Calculated properties

* Tb₂CuS₂O₁₂H₄ (space group P2₁/c): DFT (r2SCAN) cell volume per atom 11 Å³/atom; vs experiment: volume 10.72 Å³/atom (293 K, diffraction)
* K₃TbP₂O₈ (space group P2₁/m): DFT (r2SCAN) cell volume per atom 14 Å³/atom; vs experiment: volume 14.01 Å³/atom (293 K, diffraction)
* GaS₂ (space group P-1): r2SCAN+rVV10 cell volume per atom 22 Å³/atom
* Cu3AsSeS3 (space group Cm): DFT (r2SCAN) cell volume per atom 19 Å³/atom
* LiAsF₆·3H₂O (space group P6₃mc): r2SCAN+rVV10 cell volume per atom 9 Å³/atom
* IrSnSrO₆ (space group P-31c): DFT (r2SCAN) cell volume per atom 14 Å³/atom
* ZrAg₂F₆ (space group P4₂/mnm): DFT (r2SCAN) cell volume per atom 17 Å³/atom
* Ta₃Bi₂S₆ (space group P6₃/mcm): DFT (r2SCAN) cell volume per atom 23 Å³/atom